Calculated properties

Formula, Space group, System, Functional, Remark, Result, experimental value
rock-salt CdTe, Fm-3m, -, PBEsol, -, V/N 27.0 Å³/atom, CdTe (F-43m): volume 34.01 Å³/atom (diffraction)
indium iron oxide InFe3O6, "R3, rhombohedral", (0001) plane strained biaxially by -1%, SevenNet-l3i5 (machine-learned potential), -, E_strained − E_unstrained 2.175 meV per atom; average of the two in-plane principal stresses (tension taken as positive) -3.128 GPa, -
ordered Cd0.5Zn0.5WO4, "P2, monoclinic", (010) plane strained biaxially by -3%, PBE, -, calculated energy gap 2.82 eV, -
PtPdAu2 intermetallic, "P2/m, monoclinic", uniaxially strained by +0.75% along [100], EAM (force field), -, "E_strained − E_unstrained 0.235 meV per atom; σ (uniaxial, tension positive) 0.635 GPa", -
luberoite (Pt5Se4), -, (001) plane strained biaxially by -4.5%, r2SCAN, -, a-axis length 6.317 Å; b lattice parameter 4.448 Å; unit-cell edge length c 11.69 Å; mass density 13.28 g/cm³; mean nearest-neighbour distance 2.402 Å; minimum distance from Pt to its nearest neighbors 2.386 Å, "Pt5Se4 (P21/c): a = 6.584, b = 4.602, c = 11.1 Å (single crystal, X-ray diffraction, on the paper's own axes); unstrained Pt5Se4 (luberoite, P21/c): density 13.02 g/cm³ (calculated from X-ray cell)"
magnesium cadmium zinc oxide MgCdZnO3, "P3m1, trigonal", (11-20) plane strained biaxially by +2%, PBEsol, doubtful, calculated energy gap 0.84 eV, -
In3TeSeS, "Cm, monoclinic", (100) plane strained biaxially by +2%, r2SCAN+rVV10, -, harmonic mean of the directional hole effective masses 0.243 mₑ, -
Nb2Mo3 intermetallic, "I4/mmm, tetragonal", -, r2SCAN, -, mass density 9.536 g/cm³; mean nearest-neighbour distance 2.759 Å; a-axis length 3.198 Å; unit-cell edge length c 16.13 Å; mean Mo-site bond distance (CN = 8) 2.757 Å, -